DFT results

PET-OMAD-S (machine-learned potential) run on cubic PbS (F4̄3m, no. 216) finished: volume per atom = 34.8 A^3/atom [measured: PbS (Fm-3m): volume = 26.06 Å³/atom (250 K, diffraction)]
PET-OMAD-S (machine-learned potential) run on trigonal Al₃PAs₂ (P3m1, no. 156), at p = 6 GPa finished: volume per atom = 20.5 A^3/atom
PET-OMat-S (machine-learned potential) run on cubic SnAg₂H₆ (Fm3̄m, no. 225) finished: volume per atom = 11.2 A^3/atom
r2SCAN+SOC run on trigonal Ga₂Au₂ScCa (P3̄m1, no. 164), at p = 4 GPa finished: volume per atom = 19.1 A^3/atom
Stillinger-Weber (force field) run on orthorhombic CdHg₂Te₃ (Imm2, no. 44) finished: volume per atom = 33.8 A^3/atom
DFT-HSE06 run on tetragonal ZnNiBa₄ (P4/mmm, no. 123) finished: volume per atom = 41.5 A^3/atom
DFT-r2SCAN run on trigonal Au₂Pt (P3̄m1, no. 164) finished: volume per atom = 16.7 A^3/atom
DFT-HSE06 run on tetragonal Ru₅NbSi₄ (P4/mmm, no. 123) finished: volume per atom = 12.8 A^3/atom
DFT-r2SCAN run on tetragonal NiFe₂Mn (I4/mmm, no. 139), ε_biax = +1% in the (001) plane (remark: doubtful: it relaxed to a cell whose proportions differ from the given one's by over 8%) finished: volume per atom = 12.2 A^3/atom
WC run on orthorhombic Mg₂Sr₂SiGe (Pmc2₁, no. 26) finished: volume per atom = 25.2 A^3/atom
DFT-PBEsol run on triclinic In₂Cu₂STe₂Se (P1, no. 1) finished: volume per atom = 25.7 A^3/atom
DFT (LDA) run on trigonal InNaSe₂ (P3̄m1, no. 164) finished: volume per atom = 22.9 A^3/atom [measured: InNaSe2 (R-3m): volume = 23.79 Å³/atom (diffraction)]
rev-vdW-DF2 run on tetragonal Sn₃PtLa (I4mm, no. 107) finished: volume per atom = 26.9 A^3/atom
PET-OMAD-S (machine-learned potential) run on monoclinic Nb₂H (C2/m, no. 12) finished: volume per atom = 12.5 A^3/atom
DFT-r2SCAN run on rhombohedral Mg₄KSb₃ (R3̄m, no. 166), ε_biax = +3% in the (0001) plane finished: volume per atom = 31.8 A^3/atom
DFT-PBEsol run on cubic MoNb (Pm3̄m, no. 221) finished: volume per atom = 16.3 A^3/atom
PET-OMAD-S (machine-learned potential) run on orthorhombic CdPb₃Te₄ (Pmmm, no. 47), ε_biax = +1% in the (001) plane finished: volume per atom = 32.2 A^3/atom
vdW-DF3-opt1 run on rhombohedral C (R3̄m, no. 166) finished: volume per atom = 8.9 A^3/atom [measured: C (Fd-3m): volume = 5.67 Å³/atom (diffraction)]
PET-MAD-S 1.6 (machine-learned potential) run on tetragonal ZnPt₂Sc (I4/mmm, no. 139) finished: volume per atom = 15.7 A^3/atom
MS0 run on trigonal Cu₃Mg₃S₄Te₂ (P3m1, no. 156) finished: volume per atom = 22.5 A^3/atom
DFT-PBEsol run on tetragonal Sr₂CsSbO (P4/mmm, no. 123) finished: volume per atom = 29.3 A^3/atom
DFT-PBEsol run on orthorhombic InAgSeTe (I2₁2₁2₁, no. 24) finished: volume per atom = 30.1 A^3/atom
DFT-r2SCAN run on α-PbO2-type SnO2 (Pbcn), +1.6% biaxial strain in the (001) plane finished: volume per atom = 12.1 A^3/atom [measured: unstrained SnO2 (P42/mnm): volume = 11.91 Å³/atom (diffraction)]
HSE06+D3(BJ) run on rhombohedral ZrSc₂N₂ (R3̄m, no. 166) finished: volume per atom = 13.8 A^3/atom
DFT-PBEsol run on rhombohedral Mg₄KAs₃ (R3̄m, no. 166) finished: volume per atom = 24.8 A^3/atom
DFT-PBEsol run on tetragonal AuPtBaGe₂ (I4̄m2, no. 119) finished: volume per atom = 21.7 A^3/atom
DFT-PBEsol run on TaNbAg (P4/nmm) finished: volume per atom = 17.3 A^3/atom
HISS run on hexagonal HfS (P6₃/mmc, no. 194) finished: volume per atom = 16.7 A^3/atom
DFT-PBEsol run on VPd6In (P4/mmm) finished: volume per atom = 14.8 A^3/atom
PET-MAD-S 1.6 (machine-learned potential) run on tetragonal CuSrSF (P4/nmm, no. 129) finished: volume per atom = 16.8 A^3/atom [measured: volume = 16.94 Å³/atom (diffraction)]
r2SCAN+SOC run on trigonal GaTl₂AgF₆ (P3̄m1, no. 164) finished: volume per atom = 18.3 A^3/atom
SG4 run on tetragonal SnLa₄Se₃ (I4/mmm, no. 139), uniaxial strain ε = +0.8% along [100] finished: volume per atom = 29.1 A^3/atom